PBEsol predicts that YSc2AlN4 [I-4m2, tetragonal] (uniaxially strained by -0.75% along [100]) has a computed lowest direct band-gap energy E_dir of 0.301 eV.
PBE predicts that Pb2HfZrS6 [Pmm2] has a volume per atom of 26.3 Å³ per atom.
PBEsol gives Ga4Al2PAs5 [P3m1, trigonal] a volume per atom of 22.3 Å³ per atom.
PW91 predicts that YSc3O6 [R3] (+0.8% uniaxial strain along [0001]) has a computed lowest direct band-gap energy E_dir of 4.385 eV.
PBEsol predicts that omega-niobium (remark: without LO-TO splitting) has a highest optical phonon frequency at Γ of 198 1/cm.
PBEsol predicts that VNbCP [P-6m2, hexagonal] ((10-10) in-plane biaxial strain of -0.8%) has a density of electronic states g(E) within roughly 0.2 eV on either side of the Fermi level of 0.384 states/eV per atom, a ΔE vs. the undeformed cell of 2.272 meV per atom and a ⟨σ∥⟩ (tension positive) of -3.728 GPa.
PET-OMAD-S (machine-learned potential) predicts that In3Al4As3Sb4 [R3m, rhombohedral] has a stiffness matrix element C44 of 21.43 GPa.
LDA gives Zr3Ag3Zn2 [Pmm2] a density of electronic states g(E) within roughly 0.2 eV on either side of the Fermi level of 0.565 states/eV per atom.
PET-OMat-S (machine-learned potential) gives LiSc2Ga2 [P4/mbm, tetragonal] ((100) in-plane biaxial strain of +1.2%) a ΔE vs. the undeformed cell of 1.440 meV per atom and a ⟨σ∥⟩ (tension positive) of 0.924 GPa.
PBE predicts that CoNi3SiGe3 [Pm, monoclinic] (strained +6.75% in shear between [100] and [010]) has a density of electronic states g(E) within roughly 0.2 eV on either side of the Fermi level of 0.329 states/eV per atom, a ΔE vs. the undeformed cell of 23.16 meV per atom and a τ of 8.237 GPa.
r2SCAN predicts that Mg4Ga2O7 [P63/mmc, hexagonal] has a computed Eg of 3.19 eV.
PET-OMat-S (machine-learned potential) gives Os3NiSb3As5 [Pm, monoclinic] ((001) in-plane biaxial strain of -2%) a ΔE vs. the undeformed cell of 12.94 meV per atom and a ⟨σ∥⟩ (tension positive) of -5.746 GPa.
EAM (force field) predicts that Fe5Ni [Cmmm, orthorhombic] ((001) in-plane biaxial strain of +0.75%) has a volume per atom of 11.4 Å³ per atom.
r2SCAN gives In4YSc3N8 [P3m1] a volume per atom of 15.4 Å³ per atom.
SevenNet-0 (machine-learned potential) predicts that HfNbN2 [P-3m1, trigonal] has an E_f of -1.40 eV per atom.
r2SCAN gives Na2AgSbBr6 [Fm-3m, cubic] an E_f of -1.04 eV per atom.
MACE-MPA-0+D3(BJ) (machine-learned potential) gives MgSn5O6 [P4mm, tetragonal] ((001) in-plane biaxial strain of +2.4%) a ΔE vs. the undeformed cell of 7.932 meV per atom and a ⟨σ∥⟩ (tension positive) of 2.732 GPa.
PET-OMat-S (machine-learned potential) gives PbCdSeTe [R3m, rhombohedral] a stiffness matrix element C44 of 15.43 GPa, a νH of 0.346, a speed of sound (longitudinal, polycrystalline) of 2.980 km/s, a transverse elastic wave velocity in the polycrystal of 1.446 km/s and an elastic Debye temperature θD of 156.9 K.
AM05 predicts that CsCl-type lithium auride has a density of electronic states g(E) within roughly 0.2 eV on either side of the Fermi level of 0.248 states/eV per atom.
r2SCAN predicts that ordered Ta0.5Nb0.5C [Pmc21, orthorhombic] (same cell size and shape as TaNbN2) has a density of electronic states g(E) within roughly 0.2 eV on either side of the Fermi level of 0.549 states/eV per atom.
PBEsol gives HfMoN2 [P-3m1] (remark: doubtful: it includes the strain energy of another functional's geometry) an E_f of -1.04 eV per atom.
PBEsol gives ZrPd5 [F-43m, cubic] a density of electronic states g(E) within roughly 0.2 eV on either side of the Fermi level of 0.691 states/eV per atom.
PBEsol gives TaMo2WAs6 [Cm, monoclinic] (uniaxially strained by +1.5% along [010]) a density of electronic states g(E) within roughly 0.2 eV on either side of the Fermi level of 0.425 states/eV per atom, a ΔE vs. the undeformed cell of 1.191 meV per atom and a uniaxial stress σ (positive in tension) of 1.844 GPa.
EAM (force field) predicts that Co2PdNi [R-3m] has a volume per atom of 12.2 Å³ per atom.
PET-OMat-S (machine-learned potential) predicts that LiCuS [P-42m, tetragonal] has an E_f of -0.72 eV per atom.
SevenNet-0 (machine-learned potential) predicts that FeCoNi2 [Pmmm, orthorhombic] (remark: not the ground state) has a polycrystalline shear modulus in the Voigt-Reuss-Hill approximation of 50.97 GPa, a Hill Young's modulus EH of 136.6 GPa and a Γ-point frequency of the computational cell's topmost phonon branch of 288.9 1/cm.
PW91 predicts that SnReS2Se2 [P3m1, trigonal] has a density of electronic states g(E) within roughly 0.4 eV on either side of the Fermi level of 0.476 states/eV per atom.
PET-MAD-S 1.6 (machine-learned potential) gives calcium titanate [P4mm, tetragonal] (remark: doubtful: it relaxed to a cell whose proportions differ from the given one's by over 8%) a volume per atom of 11.7 Å³ per atom. As measured, CaTiO3 (Pnma) has a volume of 11.17 Å³/atom (298 K, diffraction).
r2SCAN predicts that cobalt aluminide [Pnma, orthorhombic] has a magnetic moment of 0.44 μ_B/atom.
PBEsol gives Ga6AlSb7 [Imm2] (+1% biaxial strain in the (001) plane) a ΔE vs. the undeformed cell of 1.371 meV per atom and a ⟨σ∥⟩ (tension positive) of 0.807 GPa.
PBE predicts that Cd3Mg3SSe5 [P3m1, trigonal] has a volume per atom of 27.7 Å³ per atom.
rev-vdW-DF2 predicts that ordered TaWSe2.5Te1.5 [P3m1, trigonal] ((0001) in-plane biaxial strain of +1.5%) (remark: doubtful: the average over energy may be far from the value at the Fermi level itself, and can even change the other way) has a density of electronic states g(E) within roughly 0.4 eV on either side of the Fermi level of 0.396 states/eV per atom.